Simulation summary

At the PBE level, monoclinic manganese tin nitride MnSnN2 (C2/m) (+0.8% biaxial strain in the (010) plane) shows a volume of 12.0 Å³/atom.
At the PBEsol level, cubic Laves phase CaRh2 (at 10 GPa) shows a volume of 16.2 Å³/atom.
At the PBEsol level, trigonal gallium aluminum phosphide GaAlP2 (P3m1) shows a volume of 20.3 Å³/atom.
At the MACE-MPA-0 (machine-learned potential) level, cubic indium metal (In) (Im-3m) shows a volume of 27.5 Å³/atom. Experiment gives In (I4/mmm) a volume of 25.49 Å³/atom (diffraction).
According to r2SCAN, monoclinic In2Ga2AsSb3 (Cm) has a volume of 30.3 Å³/atom.
At the LDA level, tetragonal niobium(IV) oxide (NbO2) (I41/amd) (-1.5% biaxial strain in the (110) plane) shows a volume of 11.2 Å³/atom. In experiments on unstrained NbO2 (I41/a), the volume is 11.71 Å³/atom (diffraction).
At the PET-OMat-S (machine-learned potential) level, beta-niobium subnitride shows a volume of 13.8 Å³/atom.
According to PET-OMAD-S+D3(BJ) (machine-learned potential), monoclinic scandium gallium aluminum nitride Sc2Ga2Al3N7 (Cm) (-3.6% biaxial strain in the (001) plane) has a volume of 8.8 Å³/atom.
According to PET-OMat-S (machine-learned potential), cubic Li-Pd-In compound LiPdIn2 (Fm-3m) has a volume of 18.1 Å³/atom.
At the PBEsol level, cubic tungstia (+1% uniaxial strain along [001]) shows a volume of 13.9 Å³/atom. When unstrained WO3 (P21/c) is measured, the volume is 13.22 Å³/atom (diffraction).
At the r2SCAN level, κ-Co3AlC shows a volume of 10.0 Å³/atom.
According to optB86b-vdW, rock-salt titanium(IV) carbide has a volume of 10.1 Å³/atom. When it is measured, the volume is 10.13 Å³/atom (diffraction).
According to PET-OMat-S+D3(BJ) (machine-learned potential), AlB3N4 (Imm2) has a volume of 10.6 Å³/atom.
At the PET-OMAD-S (machine-learned potential) level, Na2LiF3 (P-3m1) shows a volume of 11.0 Å³/atom.
According to PBE, gallium monoarsenide (GaAs) has a volume of 23.8 Å³/atom. As measured, it has a volume of 22.59 Å³/atom (diffraction).
According to r2SCAN, rock-salt tantalum(IV) carbide has a volume of 11.1 Å³/atom. Measurements on TaC (Fm-3m) find a volume of 11.04 Å³/atom (diffraction).
According to PBE, monoclinic indium gallium aluminum oxide InGa2AlO6 (Cm) (-1.6% biaxial strain in the (001) plane) has a volume of 11.5 Å³/atom.
At the PBEsol level, rhombohedral NbBGe2 (R3m) (at 20 GPa) shows a volume of 13.3 Å³/atom.
According to SevenNet-0 (machine-learned potential), trigonal Co-Pt-Al compound CoPt3Al6 (P3m1) (+0.8% biaxial strain in the (0001) plane) has a volume of 15.8 Å³/atom.
At the PBEsol level, α-cristobalite silicon(IV) oxide (P41212) shows a volume of 14.9 Å³/atom. When it is measured, the volume is 14.27 Å³/atom (diffraction).
According to r2SCAN+D3(BJ), trigonal hafnium zirconium sulfide Hf2ZrS6 (P-3m1) (-0.75% uniaxial strain along [1-100]) has a volume of 22.4 Å³/atom.
At the LDA level, LiAuS2 (Pnnm) shows a volume of 18.0 Å³/atom.
At the MACE-MPA-0+D3(BJ) (machine-learned potential) level, trigonal magnesium cadmium zinc oxide Mg3CdZn2O6 (P3m1) shows a volume of 12.6 Å³/atom.
According to EAM (force field), Fe7Co (Im-3m) has a volume of 11.6 Å³/atom.